formula & symmetry & measured & method & remark & result \\
\hline
ordered In0.5Ga0.5Se & R3m, No. 160 & - & LDA & - & elastic constant C33 33.47 GPa; elastic constant C44 10.92 GPa; Poisson's ratio (Hill average) 0.253 \\
GaAlPSb & P3m1 & - & PBE+D3 & - & elastic constant C33 139.9 GPa; elastic constant C44 28.33 GPa; Poisson's ratio (Hill average) 0.258; Vickers hardness (empirical estimate) 5.483 GPa; longitudinal speed of sound in a polycrystal 5.186 km/s; transverse speed of sound in a polycrystal 2.963 km/s \\
MoOS & P4/nmm & - & PBE+D3(BJ) & - & elastic constant C33 73.97 GPa; elastic constant C44 4.21 GPa \\
NbSi3C4 & P-4m2, No. 115 & - & GFN1-xTB (tight binding) & - & elastic constant C33 264.5 GPa; elastic constant C44 83.73 GPa; Poisson's ratio (Hill average) 0.294; longitudinal speed of sound in a polycrystal 8.436 km/s; transverse speed of sound in a polycrystal 4.559 km/s; elastic Debye temperature 662.5 K \\
YScAlN3 & P3m1, No. 156 & - & r2SCAN & - & elastic constant C33 449.0 GPa; elastic constant C44 127.0 GPa; Poisson's ratio (Hill average) 0.252; longitudinal speed of sound in a polycrystal 8.642 km/s; transverse speed of sound in a polycrystal 4.973 km/s; elastic Debye temperature 730.1 K \\
Pb2CGe & P-4m2 & - & PBE & - & elastic constant C33 59.16 GPa; elastic constant C44 25.79 GPa \\
MoSSe & P-3m1, No. 164 & - & GFN1-xTB (tight binding) & doubtful: it relaxed to a cell whose proportions differ from the given one's by over 8% & elastic constant C33 72.19 GPa; elastic constant C44 6.62 GPa; Poisson's ratio (Hill average) 0.294 \\
AgLuS2 & R-3m, No. 166 & - & vdW-DF & - & elastic constant C33 72.18 GPa; elastic constant C44 3.12 GPa; Poisson's ratio (Hill average) 0.396 \\
AlPO4 & I-4 & AlPO4 (α-quartz type, P3121): Poisson's ratio = 0.09 (298 K, Hill average from single-crystal constants, ultrasonic pulse), longitudinal speed of sound = 5.29 km/s (298 K, Hill average from single-crystal constants, ultrasonic pulse), transverse speed of sound = 3.55 km/s (298 K, Hill average from single-crystal constants, ultrasonic pulse), Debye temperature = 492.5 K (298 K, from elastic constants, ultrasonic pulse) & PBEsol & - & elastic constant C33 60.50 GPa; elastic constant C44 16.26 GPa; Poisson's ratio (Hill average) 0.099; longitudinal speed of sound in a polycrystal 4.737 km/s; transverse speed of sound in a polycrystal 3.159 km/s; elastic Debye temperature 411.0 K \\
Ba2HfZrO6 & P4/mmm, No. 123 & - & PBEsol & - & elastic constant C33 334.7 GPa; elastic constant C44 91.89 GPa \\
AlTaO4 & I4_1/amd, No. 141 & - & PBEsol & - & elastic constant C33 468.9 GPa; elastic constant C44 88.86 GPa; Poisson's ratio (Hill average) 0.330; longitudinal speed of sound in a polycrystal 7.387 km/s; transverse speed of sound in a polycrystal 3.720 km/s; elastic Debye temperature 565.8 K \\
Sr2HfNbO6 & P4/mmm, No. 123 & - & PBE & - & elastic constant C33 325.3 GPa; elastic constant C44 65.91 GPa; Poisson's ratio (Hill average) 0.278; longitudinal speed of sound in a polycrystal 6.568 km/s; transverse speed of sound in a polycrystal 3.643 km/s; elastic Debye temperature 503.0 K \\
YInN2 & P4/mmm, No. 123 & - & LDA & - & elastic constant C33 317.8 GPa; elastic constant C44 107.6 GPa \\
Cu2ScAlO4 & P-3m1 & - & PBE & - & elastic constant C33 434.1 GPa; elastic constant C44 28.43 GPa \\
Bi2Te3 & R-3m, No. 166 & C33 = 47.68 GPa (single crystal, 300 K), C44 = 25 GPa (Brillouin scattering near the c axis) & PBE+D3(BJ) & - & elastic constant C33 50.48 GPa; elastic constant C44 35.27 GPa; Poisson's ratio (Hill average) 0.245 \\
Cu2InGaO4 & P-3m1, No. 164 & - & PBE & - & elastic constant C33 368.2 GPa; elastic constant C44 23.07 GPa; Poisson's ratio (Hill average) 0.356; longitudinal speed of sound in a polycrystal 5.531 km/s; transverse speed of sound in a polycrystal 2.618 km/s; elastic Debye temperature 374.4 K \\
AlN & - & C33 = 389 GPa, C44 = 124.6 GPa (single crystal, 300 K), Poisson's ratio = 0.25 (hexagonal, ceramic), Knoop hardness = 1200 kgf/mm² (ceramic, 100 g load), longitudinal speed of sound = 10.79 km/s (ceramic, average over several tests, plate impact tests), transverse speed of sound = 6.27 km/s (ceramic, hot pressed, 1% porosity) & PBEsol & - & elastic constant C33 356.2 GPa; elastic constant C44 112.0 GPa; Poisson's ratio (Hill average) 0.251; Vickers hardness (empirical estimate) 18.16 GPa; longitudinal speed of sound in a polycrystal 10.54 km/s; transverse speed of sound in a polycrystal 6.077 km/s \\
6H-PbI2 & - & PbI2 (CdI2 type, P-3m1): Poisson's ratio = 0.313 (298 K, Hill average from single-crystal constants, Brillouin scattering) & rVV10 & - & elastic constant C33 24.02 GPa; elastic constant C44 8.93 GPa; Poisson's ratio (Hill average) 0.307 \\
PtMoS4 & P-3m1, No. 164 & - & GFN1-xTB (tight binding) & doubtful: it relaxed to a cell whose proportions differ from the given one's by over 8% & elastic constant C33 85.16 GPa; elastic constant C44 0.43 GPa; Poisson's ratio (Hill average) 0.416 \\
Rb2BaMgP2O8 & P-3m1, No. 164 & - & PBEsol & - & elastic constant C33 153.6 GPa; elastic constant C44 26.59 GPa; Poisson's ratio (Hill average) 0.283; longitudinal speed of sound in a polycrystal 5.395 km/s; transverse speed of sound in a polycrystal 2.968 km/s; elastic Debye temperature 410.5 K \\
Al2Se2Te & R-3m, No. 166 & - & PBE+D3 & - & elastic constant C33 40.29 GPa; elastic constant C44 11.37 GPa; Poisson's ratio (Hill average) 0.256 \\
Ag2InGaS4 & I-4, No. 82 & - & PBEsol & - & elastic constant C33 80.28 GPa; elastic constant C44 24.86 GPa; Poisson's ratio (Hill average) 0.373; longitudinal speed of sound in a polycrystal 4.347 km/s; transverse speed of sound in a polycrystal 1.959 km/s; elastic Debye temperature 233.4 K \\
PbSiC2 & P63mc & - & PBE & - & elastic constant C33 322.4 GPa; elastic constant C44 76.98 GPa \\
wurtzite CdS & P6_3mc, No. 186 & C33 = 94.8 GPa (greenockite, single crystal, 298 K, constant electric field), C44 = 14.9 GPa (hexagonal, single crystal, 298 K), Poisson's ratio = 0.38, longitudinal speed of sound = 4.5 km/s (single crystal, 300 K, piezoelectrically active mode), transverse speed of sound = 1.84 km/s (wurtzite), Debye temperature = 219 K & r2SCAN+D3(BJ) & - & elastic constant C33 94.31 GPa; elastic constant C44 14.15 GPa; Poisson's ratio (Hill average) 0.381; longitudinal speed of sound in a polycrystal 4.196 km/s; transverse speed of sound in a polycrystal 1.841 km/s; elastic Debye temperature 211.5 K \\
Ba2ZrPbO6 & P4/mmm, No. 123 & - & LDA & - & elastic constant C33 296.8 GPa; elastic constant C44 76.36 GPa; Poisson's ratio (Hill average) 0.264; longitudinal speed of sound in a polycrystal 5.998 km/s; transverse speed of sound in a polycrystal 3.396 km/s; elastic Debye temperature 457.8 K \\
Zr2CN & P4/mmm & - & PBE & - & elastic constant C33 505.9 GPa; elastic constant C44 160.2 GPa \\
tetragonal WO3 & P4/nmm, No. 129 & - & optB88-vdW & - & elastic constant C33 197.4 GPa; elastic constant C44 58.99 GPa \\
PbSnO2 & P4mm, No. 99 & - & rev-vdW-DF2 & - & elastic constant C33 28.84 GPa; elastic constant C44 23.05 GPa; Poisson's ratio (Hill average) 0.269 \\
wurtzite AlP & - & AlP (zincblende, F-43m): Vickers hardness = 9.4 GPa & PBE & - & elastic constant C33 169.0 GPa; elastic constant C44 37.64 GPa; Poisson's ratio (Hill average) 0.267; Vickers hardness (empirical estimate) 6.894 GPa; longitudinal speed of sound in a polycrystal 7.891 km/s; transverse speed of sound in a polycrystal 4.449 km/s \\
PbGe2 & P-3m1 & - & LDA & - & elastic constant C33 106.5 GPa; elastic constant C44 28.12 GPa; Poisson's ratio (Hill average) 0.252; longitudinal speed of sound in a polycrystal 3.600 km/s; transverse speed of sound in a polycrystal 2.072 km/s; elastic Debye temperature 229.1 K \\
calcite-type AlBO3 & - & - & r2SCAN & - & elastic constant C33 354.1 GPa; elastic constant C44 120.2 GPa; Poisson's ratio (Hill average) 0.224; longitudinal speed of sound in a polycrystal 10.94 km/s; transverse speed of sound in a polycrystal 6.521 km/s; elastic Debye temperature 1078 K \\
2H-WTe2 & P63/mmc & - & LDA & - & elastic constant C33 53.81 GPa; elastic constant C44 27.68 GPa; Poisson's ratio (Hill average) 0.164 \\